Simulation summary

Within GGA-PBEsol, trigonal SrAlGeH (space group P3m1, No. 156) is found to have a V/N of 18.7 Å3/atom.

Within PET-OMAD-S (machine-learned potential), cubic Li$_4$ClF$_3$ (space group Pm-3m, No. 221) is found to have a V/N of 10.6 Å3/atom.

Measurements on unstrained V (Im-3m) find a volume of 13.83 Å³/atom (298 K, diffraction). bcc vanadium (uniaxial [001] strain of +1.5%) was studied in GGA-PBEsol, where its V/N equals 13.0 Å3/atom.

Experimentally, Cu2As (P4/nmm) has a volume of 14.21 Å³/atom (diffraction). tetragonal Cu$_2$As (space group P4/nmm, No. 129) was studied in PET-OMAD-S (machine-learned potential), where its V/N equals 13.7 Å3/atom.